Calculated properties

compound; symmetry; system; measured; functional; remark; result
FrBrCl; #12; -; -; GGA-PBEsol; -; "lattice constant a 21.92 Å; lattice constant b 4.841 Å; lattice constant c 4.841 Å; density 4.483 g/cm³; mean distance to the nearest neighbour 2.894 Å; mean distance from Fr to its 5 nearest neighbours 3.496 Å"
Sc2O2Se; #164; -; -; GAM; -; calculated smallest direct gap 1.938 eV
Nb2SrCa3O9; #164; -; -; r²SCAN; -; "density 3.960 g/cm³; mean distance to the nearest neighbour 2.083 Å; lattice constant a 5.664 Å; lattice constant c 8.114 Å; mean distance from Ca to its 9 nearest neighbours 2.737 Å"
TlCoCl3; P63/mmc; -; -; r²SCAN; -; volume 24.5 Å³ per atom
1T-silicon ditelluride; #164; biaxially strained by -1.2% in the (0001) plane; -; M06-SX; doubtful; "density of states within about 0.2 eV of the Fermi level 0.264 states/eV per atom; mean Fermi velocity 7.501 10⁵ m/s"
monoclinic copper germanium sulfide; -; +1.6% strain applied along the [001] axis; unstrained Cu2GeS3 (Cc): band gap 1.59 eV (exciton photoluminescence); HISS; -; calculated band gap 1.93 eV
Sr3AsIBr2; #123; -; -; HSE; -; volume 36.9 Å³ per atom
VAgAl2; P4/mmm; -; -; AM05; -; density of states within about 0.2 eV of the Fermi level 0.406 states/eV per atom
palladium dioxide; #164; -; -; r2SCAN+D3(BJ); doubtful: two programs disagree under rev-vdW-DF2; lattice thermal conductivity along the c axis at 300 K 6.166 W/(m K)
PtNaPS2O2; #46; -; -; GGA-PBEsol; doubtful: the cell and its end members may not have kept one structure; energy of mixing from NaPtPS4 and NaPtPO4 in the I4/mcm structure 15.22 meV/atom
Ti3ZnC; Pm-3m; -; -; GGA-PBEsol; without LO-TO splitting; top optical phonon 727 cm⁻¹
GaLi2F5; #123; -; -; HISS; -; volume 13.6 Å³ per atom
AlCoRuHf; #216; -; -; r²SCAN; -; density of states within about 0.2 eV of the Fermi level 0.058 states/eV per atom
Ga2MgTe4; #82; -; -; RS-DDH; -; calculated band gap 2.08 eV
K2YBiS4; P2/m; +0.75% uniaxial strain along [100]; -; r²SCAN; without LO-TO splitting; top optical phonon 267 cm⁻¹
ZnAgRuV; #216; -; -; GGA-PBEsol; -; volume 14.0 Å³ per atom
BTe; P-3m1; -; -; r2SCAN+D3(BJ); -; lowest optical phonon at the zone centre (negative if imaginary) 95.28 cm⁻¹
PtSe; #131; -; -; GGA-PBEsol; -; "elastic constant C13 114.8 GPa; elastic constant C33 268.2 GPa; elastic constant C44 17.83 GPa; Poisson's ratio (Hill average) 0.410; longitudinal speed of sound in a polycrystal 3.760 km/s; transverse speed of sound in a polycrystal 1.470 km/s"
Ca2NaKBr6; #146; lattice fixed to that of KNaSr2Br6; -; HSE; -; calculated band gap 5.48 eV
HfMgSiO5; #9; lattice fixed to that of MgTiSiO5; -; r²SCAN; without LO-TO splitting; top optical phonon 1057 cm⁻¹
Mo5Nb2Ta; #139; -; -; GGA-PBEsol; -; "density of states within about 0.2 eV of the Fermi level 0.507 states/eV per atom; shear modulus (Hill average) 101.9 GPa; Young's modulus (Hill average) 268.8 GPa; elastic constant C11 436.4 GPa; elastic constant C12 150.9 GPa; elastic constant C13 151.5 GPa"
CsK2Sb; Fm-3m; -; -; PET-OMAD-S (machine-learned potential); -; volume 38.9 Å³ per atom
CuPt; #129; -; -; GGA-PBEsol; -; volume 13.2 Å³ per atom
HgNiYSi2; #119; -; -; optB86b-vdW; -; density of states within about 0.2 eV of the Fermi level 0.249 states/eV per atom